Computed values

Task: estimate the HSE03 result for a (110)-oriented aluminium nitride surface [F-43m, cubic] (6.2-Å-thick slab).
Answer: calculated E_g (direct) 3.632 eV
Experiment gives AlN (F-43m) a smallest direct gap of 5.93 eV (film, spectroscopic ellipsometry).

Task: estimate the PBE result for a (110)-oriented slab of indium monoarsenide (~9 Å thick, outermost As replaced by Sb).
Answer: calculated E_g (direct) 0.651 eV

Task: estimate the HSE06@PBE result for a (101)-oriented NaGaTe2 surface [I4/mcm, tetragonal] (10.4-Å-thick slab).
Answer: calculated E_g (direct) 1.709 eV

Q: What does LDA give for a (001)-oriented orthorhombic magnesium metasilicate perovskite surface (7.1-Å-thick slab)?
A: The calculated E_g (direct) is 3.479 eV.
Experimentally, bulk MgSiO3 (enstatite, Pbca) has a band gap of 8.8 eV (300 K, normal-incidence specular reflectance).

Q: What does PBE0 give for a (11-20)-oriented ScCdInO4 surface [R3m, rhombohedral] (8.5-Å-thick slab)?
A: The calculated E_g (direct) is 3.886 eV.

Q: What does HSE06@PBE give for a sheet of PbSe [Cmcm] (1 layer) (remark: doubtful: the k-points may have missed a band edge, or a crossing of bands)?
A: The calculated E_g (direct) is 1.829 eV.
In experiments on bulk PbSe (rocksalt, Fm-3m), the smallest direct gap is 0.29 eV (300 K).

Q: What does HSE06 give for Al2NP [P3m1]?
A: The calculated E_g (direct) is 0.240 eV.

Q: What does HSE06@PBE give for a (10-10)-oriented Al5GaAs6 surface [P31m, trigonal] (6.1-Å-thick slab)?
A: The calculated E_g (direct) is 1.992 eV.